Task: estimate the PBEsol result for SrPbH2O2ClBr [P3m1] (uniaxial [11-20] strain of +1.6%).
Answer: volume per atom 19.0 Å^3/atom

Q: What does HSE06 give for Ba5SrLa2In8 [I4/mmm]?
A: The volume per atom is 36.1 Å^3/atom.

Task: estimate the PET-OMat-S (machine-learned potential) result for NiZnC4N4 [P42/mcm] (at 3 GPa).
Answer: volume per atom 15.9 Å^3/atom

Task: estimate the r2SCAN result for Ti2Sb2TeSe [Imm2] (at 1 GPa).
Answer: volume per atom 22.1 Å^3/atom

Task: estimate the rVV10 result for zinc(II) iodide [R-3m].
Answer: volume per atom 32.7 Å^3/atom

Task: estimate the r2SCAN result for AlMnPd6 [P4/mmm].
Answer: volume per atom 14.7 Å^3/atom

Task: estimate the MACE-MPA-0 (machine-learned potential) result for TiNb6Ge [Amm2].
Answer: volume per atom 17.5 Å^3/atom

Q: What does HSE06 give for Au7In2Ga2 [C2/m] (at 5 GPa)?
A: The volume per atom is 19.0 Å^3/atom.

Q: What does SCAN+rVV10 give for beta-cristobalite silicon(IV) oxide [I-42d]?
A: The volume per atom is 14.7 Å^3/atom.
When SiO2 (P3221) is measured, the volume is 12.55 Å³/atom (diffraction).

Q: What does r2SCAN give for Co3Sb [Pm-3m]?
A: The volume per atom is 12.2 Å^3/atom.

Q: What does LDA give for hexagonal lanthanum oxysulphide [P-3m1] (+4.5% isotropic strain within the (0001) plane)?
A: The volume per atom is 19.9 Å^3/atom.
Measurements on unstrained La2O2S (P-3m1) find a volume of 19.70 Å³/atom (diffraction).

Q: What does PBEsol give for Fe9Mo3Co2 [Amm2] (at 10 gigapascals)?
A: The volume per atom is 11.3 Å^3/atom.

Q: What does PET-MAD-S 1.6 (machine-learned potential) give for Ba2Ca2SbBiSe [I4mm]?
A: The volume per atom is 37.9 Å^3/atom.

Q: What does MACE-MPA-0 (machine-learned potential) give for BeZnPb2As4 [I-42m]?
A: The volume per atom is 25.5 Å^3/atom.

Q: What does PBEsol give for Ti4CrN5 [R-3m]?
A: The volume per atom is 9.1 Å^3/atom.

Task: estimate the rev-vdW-DF2 result for stannic sulfide [R-3m] (at 1 gigapascals).
Answer: volume per atom 22.3 Å^3/atom

Q: What does PET-MAD-S 1.6 (machine-learned potential) give for Pt3AgAu [P1]?
A: The volume per atom is 16.1 Å^3/atom.

Q: What does PBEsol give for Zr2HfRh3 [Immm]?
A: The volume per atom is 17.5 Å^3/atom.

Task: estimate the r2SCAN result for Be3HgS4 [P-43m].
Answer: volume per atom 17.1 Å^3/atom

Q: What does MACE-MPA-0 (machine-learned potential) give for Sc2SbO2 [I4/mmm]?
A: The volume per atom is 16.8 Å^3/atom.

Q: What does HSE06+D3 give for In4Te2SeS [R3m] (+1.5% isotropic strain within the (0001) plane)?
A: The volume per atom is 32.7 Å^3/atom.

Task: estimate the vdW-DF3-opt2 result for MoSn2S5Se [P3m1].
Answer: volume per atom 21.5 Å^3/atom

Q: What does PET-OMat-S (machine-learned potential) give for NbCu2Al [P63/mmc]?
A: The volume per atom is 14.5 Å^3/atom.

Task: estimate the r²SCAN+D4 result for C10H6F2N4 [P-1].
Answer: volume per atom 10.1 Å^3/atom
In experiments on it, the volume is 10.78 Å³/atom (293 K, diffraction).

Task: estimate the SevenNet-l3i5 (machine-learned potential) result for ScVTa2O8 [P2].
Answer: volume per atom 11.7 Å^3/atom

Q: What does SOGGA give for In2Al3NSb4 [R3m]?
A: The volume per atom is 26.9 Å^3/atom.

Task: estimate the MS-B86bl result for Fe3N2 [I4/mmm] (antiferromagnetic order between adjacent (110) planes).
Answer: volume per atom 9.6 Å^3/atom

Task: estimate the HSE06 result for Fe4PtPd2Ni3 [P4mm].
Answer: volume per atom 13.0 Å^3/atom

Q: What does HSE06 give for Cu2In2SnSb [R3m]?
A: The volume per atom is 22.1 Å^3/atom.

Task: estimate the PET-OMat-S+D3(BJ) (machine-learned potential) result for ordered GaSe0.75S0.25 [Cm] (Cm ordering, 50% unlike pairs).
Answer: volume per atom 23.7 Å^3/atom

Task: estimate the r2SCAN result for Cu4ZrSnTe6 [Cm].
Answer: volume per atom 28.8 Å^3/atom

Task: estimate the r²SCAN+D3(BJ) result for C12H6N2O2S [P21/c] (at 6 gigapascals) (remark: doubtful: the cell isn't fully relaxed).
Answer: volume per atom 8.7 Å^3/atom
Experimentally, C12H6N2O2S (P21/c) at ambient pressure has a volume of 10.99 Å³/atom (120 K, diffraction).